{"formula": "tetragonal ScAlO₃", "sg": "I4/mcm", "case": "with the lattice vectors of YAlO₃", "xc": "r2SCAN meta-GGA", "calculated min. direct gap [eV]": 2.828}
{"formula": "cubic Cd₃AsSb", "sg": "Pm3̄m", "xc": "vdW-DF-C09", "formation energy [eV/atom]": 0.4}
{"formula": "CuGaW2O8", "sg": "P2", "case": "-3.6% uniaxial strain along [001]", "xc": "DFT (PBEsol)", "energy relative to the unstrained structure [meV per atom]": 9.708, "σ_uniaxial (tensile > 0) [GPa]": -8.030}
{"formula": "rhombohedral ordered Zn₁.₅Cd₀.₅Sn₀.₅Si₀.₅O₄", "sg": "R3m", "xc": "vdW-DF2", "remark": "doubtful", "harmonic mean of the directional hole effective masses [m₀]": 1.507}
{"formula": "trigonal ordered Ge₁.₅Si₁.₅C", "sg": "P3m1", "xc": "DFT-LDA", "formation energy [eV/atom]": 1.0}
{"formula": "monoclinic GaInO₃", "sg": "C2/m", "xc": "r2SCAN meta-GGA", "average electron effective mass [m₀]": 0.21}
{"formula": "YCI", "case": "ultrathin sheet", "xc": "revPBE", "workfunction [eV]": 4.2}
{"formula": "ScAlN2", "sg": "R3m", "case": "+1.5% biaxial strain in the (10-10) plane", "xc": "HSE06 hybrid DFT", "calculated min. direct gap [eV]": 4.417}
{"formula": "Pb2ZrTiO6", "sg": "P4/mmm", "xc": "DFT-LDA", "formation energy [eV/atom]": -2.7}
{"formula": "marcasite-type FeSe₂", "case": "(010)-plane biaxial strain: +2%", "xc": "LDA+U", "cell volume per atom [A^3/atom]": 16, "lab value": "unstrained FeSe2 (Pnnm): volume = 16.48 Å³/atom (50 K, diffraction)"}
{"formula": "trigonal Se", "sg": "P3221", "xc": "DFT (PBEsol)", "remark": "doubtful: it relaxed to a cell whose proportions differ from the given one's by over 8%; without LO-TO splitting", "maximum zone-center phonon frequency (no LO-TO splitting) [cm⁻¹]": 202, "lab value": "highest zone-centre phonon = 237 cm⁻¹ (trigonal, A1 Raman)"}
{"formula": "orthorhombic KLaCrO₃", "sg": "Imm2", "case": "with the lattice vectors of KYCrO₃", "xc": "DFT (PBE)", "electronic DOS in a window of about ±0.2 eV centered on the Fermi energy [states/eV per atom]": 0.393, "spin polarisation in the vicinity of the Fermi level [%]": 69.36, "largest atomic spin magnetic moment [μ_B]": 2.844}
{"formula": "tetragonal Ca₃Cu₂O₄Cl₂", "sg": "I4/mmm", "case": "uniaxial strain ∥ [001]: +2.4%", "xc": "r2SCAN meta-GGA", "cell volume per atom [A^3/atom]": 15}
{"formula": "rhombohedral NaPF₄", "sg": "R3̄m", "xc": "HSE06@PBE", "calculated min. direct gap [eV]": 4.589}
{"formula": "orthorhombic ordered BaZr₀.₅Ti₀.₅O₃", "sg": "Pmm2", "case": "uniaxial strain ∥ [100]: -1.6%", "xc": "DFT (PBEsol)", "cell length a [Å]": 4.037, "lattice parameter b [Å]": 8.141, "c lattice constant [Å]": 4.180, "crystal density [g/cc]": 6.161, "⟨d_NN⟩ [Å]": 2.132, "shortest O–neighbor distance in the first coordination shell [Å]": 1.824}
{"formula": "beta-Si₃N₄", "case": "uniaxial strain ∥ [0001]: -0.75%", "xc": "GFN1-xTB (tight binding)", "harmonic mean of the directional hole effective masses [m₀]": 1.719, "energy relative to the unstrained structure [meV per atom]": 0.653, "σ_uniaxial (tensile > 0) [GPa]": -2.468}
{"formula": "WTiSe₃Te", "case": "ultrathin sheet, biaxially strained in plane by +0.75%", "xc": "revPBE", "electronic DOS in a window of about ±0.2 eV centered on the Fermi energy [states/eV per atom]": 0.554}
{"formula": "Zr₃Cl₄F₂", "case": "ultrathin sheet, uniaxially strained in-plane by +1.5%, normal to a shortest lattice vector", "xc": "AM05", "electron affinity (EA) [eV]": 2.9}
{"formula": "gamma'-MoC", "case": "with the lattice vectors of MoN", "xc": "DFT (PBE)", "electronic DOS in a window of about ±0.2 eV centered on the Fermi energy [states/eV per atom]": 0.328}
{"formula": "tetragonal ordered Cd₀.₂₅Hg₀.₇₅Br₂", "sg": "P4̄2m", "case": "(001) biaxial strain, ε_∥ = +2%, ε_⊥ = 0", "xc": "PBE+D3(BJ)", "⟨d_NN⟩ [Å]": 2.664, "shortest Br–neighbor distance in the first coordination shell [Å]": 2.644, "maximum first-shell bond length around bromine [Å]": 2.680}
{"formula": "tetragonal AlPt₂", "sg": "I4/mmm", "xc": "MACE-MPA-0 (machine-learned potential)", "cell volume per atom [A^3/atom]": 15}
{"formula": "cubic Te", "sg": "Pm3̄m", "case": "(001)-plane biaxial strain: -2.4%", "xc": "DFT-LDA", "remark": "doubtful", "density of states at the Fermi energy [states/eV per atom]": 0.554}
{"formula": "cubic ordered NaBr₀.₇₅Cl₀.₂₅", "sg": "Pm3̄m", "xc": "rev-vdW-DF2", "cell volume per atom [A^3/atom]": 25}
{"formula": "tetragonal BaSr₂Sn₃O₉", "sg": "P4/mmm", "xc": "vdW-DF-cx", "remark": "doubtful: it includes the strain energy of another functional's geometry", "formation energy [eV/atom]": -2.3}